Simulation summary

- hexagonal Mn5Si3: optB88-vdW volume 12 A^3/atom; vs experimental value: volume 12.38 Å³/atom (diffraction)
- tetragonal BiOCl (space group P4/nmm): rVV10 calculated energy band gap 2.6 eV; vs experimental value: band gap 3.4 eV
- monoclinic CePO4: LAK cell length a 6.523 Å, unit cell dimension b 7.086 Å, unit-cell edge length c 8.271 Å, β 126.31 deg; vs experimental value: b = 7.025 Å (powder X-ray diffraction, on the paper's own axes)
- pyrite-type RhSe2 (space group Pa-3): rVV10 volume 20 A^3/atom; vs experimental value: volume 17.84 Å³/atom (diffraction)